Simulation summary

TiNbCSi (R3m), at 6 GPa by PBE => volume 13.2 Å³ per atom
tetragonal SrC2 (I4/mmm), [110] axis strained uniaxially by -3% by r2SCAN => volume 18.7 Å³ per atom [measured: unstrained SrC2 (I4/mmm): volume = 19.09 Å³/atom (diffraction)]
fluorite-type Al2Cu by PET-OMat-S (machine-learned potential) => volume 16.0 Å³ per atom [measured: Al2Cu (I4/mcm): volume = 14.96 Å³/atom (diffraction)]
Sn7Ge3Si2 (P3m1) by PET-MAD-S 1.6+D3(BJ) (machine-learned potential) => volume 29.2 Å³ per atom
Cd3InScO6 (cadmium indium scandium oxide) (R3m), P = 10 GPa by PET-OMAD-S (machine-learned potential) => volume 13.7 Å³ per atom
ordered Zr0.25Ti0.75O2 (C2/m), P = 12 GPa by PBE => volume 10.6 Å³ per atom
Ga2BP3 (P3m1), at 1.5 GPa by PBE => volume 17.5 Å³ per atom
ScHfIr4 (F-43m) by PBEsol => volume 16.3 Å³ per atom